Computed values

We ran GGA-PBEsol on PtNiSi (Amm2) and found that its electronic density of states near the Fermi level (within about 0.2 eV) is 0.226 states/eV per atom.
We ran GGA-PBE on ordered Ge<sub>0.5</sub>Si<sub>0.5</sub>O<sub>2</sub> (Cmmm) (on the lattice of SnSiO4) and found that its calculated lowest direct bandgap is 0.804 eV.
When MgZn<sub>2</sub>S<sub>3</sub> (Imm2) is calculated with MACE-MPA-0 (machine-learned potential), the ΔH<sub>f</sub> is -1.01 eV per atom.
We ran GGA-PBEsol on ZrNb<sub>2</sub>N<sub>3</sub> (P-3m1) (on the lattice of TiNb2N3) and found that its electronic density of states near the Fermi level (within about 0.2 eV) is 0.381 states/eV per atom.
In experiments on unstrained GaN (P63mc), the electronic permittivity is 5.35. In experiments on unstrained GaN (wurtzite, P63mc), the refractive index is 2.5 (298 K, near band gap energy). We ran GGA-PBEsol on wurtzite gallium nitride (P6<sub>3</sub>mc) (+1% biaxial strain in the (0001) plane) and found that its lowest optical-branch frequency at the BZ center (negative for an imaginary mode) is 139.5 cm⁻¹, its relative permittivity ε<sub>r</sub> (electronic contribution, averaged over directions) is 5.931 and its static refractive index n(0) averaged over directions is 2.435.
When PbCdSe2 (R-3m) is calculated with SevenNet-l3i5 (machine-learned potential), the lowest optical-branch frequency at the BZ center (negative for an imaginary mode) is 42.80 cm⁻¹.
We ran HSE06@PBE on CaPbZr<sub>2</sub>O<sub>6</sub> (Pmm2) and found that its calculated energy gap is 4.62 eV.
When Li<sub>6</sub>Cl<sub>5</sub>I (Cmmm) is calculated with PET-OMAD-S (machine-learned potential), the volume is 18.1 Å³ per atom.
We ran r²SCAN on NaMgAlO<sub>3</sub> (C2/c) and found that its volume is 11.3 Å³ per atom.
We ran GGA-PBEsol on a 2D form of ordered W<sub>0.5</sub>Mo<sub>0.5</sub>S<sub>2</sub> (-1% uniaxial strain along a shortest lattice vector) and found that its E<sub>vac</sub> − E<sub>CBM</sub> is 3.97 eV.
When PtPdGeSi (P2<sub>1</sub>/m) (-0.5% biaxial strain in the (100) plane) is calculated with GGA-PBEsol, the electronic density of states near the Fermi level (within about 0.2 eV) is 0.257 states/eV per atom, the strain-induced change in total energy is 0.570 meV per atom and the mean in-plane stress σ<sub>∥</sub> (positive = tensile) is -1.142 GPa.
We ran PW91 on ordered Hf<sub>0.5</sub>Ti<sub>0.5</sub>NbO<sub>4</sub> (Cmm2) and found that its magnetic moment is 0.11 μB per atom.
When Ca<sub>2</sub>NCl (calcium nitride chloride) (P-3m1) is calculated with PBE+D3(BJ), the calculated lowest direct bandgap is 2.265 eV.
In experiments on LaTiO3 (orthorhombically distorted perovskite, Pnma), the ordered moment is 0.46 μB (for Ti, neutron scattering). When LaTiO<sub>3</sub> (lanthanum titanium trioxide) (P-3m1) is calculated with GGA-PBEsol, the largest local magnetic moment (spin contribution) is 0.097 μ_B.
When Y<sub>2</sub>Cr<sub>2</sub>O<sub>3</sub>S<sub>3</sub> (P-4m2) is calculated with LDA (remark: doubtful), the magnetic moment is 0.59 μB per atom.
Experiment gives GeSe (Pnma) a band gap of 1.2 eV (optical). We ran GGA-PBEsol on rhombohedral germanium selenide and found that its calculated energy gap is 0.29 eV.